Simulation summary

Ti3MoN4 (titanium molybdenum nitride) (Pm-3m) by DFT (r2SCAN) => energy of formation -1.50 eV per atom
intermetallic Ni2MnGa (I4/mmm) by DFT (r2SCAN) => bulk modulus 166 GPa [lab value: Ni2MnGa (L2_1, Fm-3m): bulk modulus 146 GPa]
LaIn3S6 (lanthanum indium sulfide) (P21/m), gap: HSE06, wavelength: 589, thickness: 500 by r2SCAN with independent particles and HSE06's gap => spread of the onset of absorption between polarisations 0.48 eV, absorption coefficient at 589 nm 1.03 per μm, limiting solar efficiency of a film 500 nm thick 18.8 %, electronic permittivity by independent particles 7.33
ordered Mg0.8Hg0.2Se (R3m) by hybrid DFT (HSE06) => net moment 0.00 μB per atom
hexagonal GaMn3 by the RPA on formation and cohesion (on r2SCAN's orbitals) => cohesive energy by the RPA 2.66 eV per atom
RuP3 (P-1) by DFT (r2SCAN) => energy of formation -0.61 eV per atom
Cu2Au5 (I4/mmm), (001) surface by DFT (r2SCAN) => work function 4.97 eV
ferroelectric barium aluminum oxide by DFT (r2SCAN) => volume 14.9 Å³ per atom [lab value: volume 14.95 Å³/atom (diffraction)]
CuGa3As2Te2 (P-4m2) by HSE06+D3 => energy of formation -0.37 eV per atom
fluorite-type radium difluoride by hybrid DFT (HSE06) => calculated band gap 7.96 eV
tetragonal Cu3AsS4 by hybrid DFT (HSE06) => calculated least direct gap 1.25 eV, calculated band gap with spin-orbit coupling 1.17 eV, density 4.43 g/cm³, energy above competing phases -31 meV/atom [lab value: band gap 1.2 eV, density 4.4 g/cm³ (luzonite, specific gravity of mineral)]
B2 TiCo (Pm-3m), double counting: fixed, kelvin: 600 by r2SCAN+DMFT at 600 K with a fixed double counting => magnetic ions' share of the states at the poorer edge of the gap by DMFT, taken as 0 if there is no gap or a wide band sets it 0.00 %
Cu5O10As2 (P-1) by r2SCAN+DMFT at 600 K, paramagnetic => largest instantaneous local moment along one axis by DMFT 0.94 μB, paramagnet's largest lasting local moment along one axis by DMFT 0.88 μB
C40 TaSi2 (P6422), (0001) surface by DFT (r2SCAN) => surface energy 2.51 J/m²
Ba2P2TeO9 (P-1) by r2SCAN+rVV10 => volume 15.1 Å³ per atom
Mn2VGe (manganese vanadium germanide) (Fm-3m) by DFT (r2SCAN) => volume 13.9 Å³ per atom
intermetallic TiCo7 (Fm-3m) by DFT (r2SCAN) => volume 11.3 Å³ per atom
Nb2CuCS2 (P3m1) by DFT (r2SCAN) => density 6.13 g/cm³, energy above competing phases 36 meV/atom, cohesive energy 5.90 eV/atom, states at Fermi level 0.25 per eV per atom
ScInTe3 (scandium indium telluride) (R3m) by r2SCAN+rVV10 => volume 33.0 Å³ per atom
MoNiSi (molybdenum nickel silicide) (Pnma) by DFT (r2SCAN) => energy of formation -0.48 eV per atom
K2AuBi (Cmcm), (100) surface by DFT (r2SCAN) => surface energy 0.21 J/m²
N2H6AsF5 (Pnn2) by DFT (r2SCAN) => bulk modulus 21 GPa
diyttrium trisulfide (Y2S3) (C2/m) by DFT (r2SCAN) => volume 25.9 Å³ per atom [lab value: Y2S3 (P21/m): volume 23.57 Å³/atom (293 K, diffraction)]
bixbyite thulium sesquioxide by hybrid DFT (HSE06) (remark: 4f levels left out) => calculated least direct gap 5.65 eV [lab value: band gap 5.4 eV]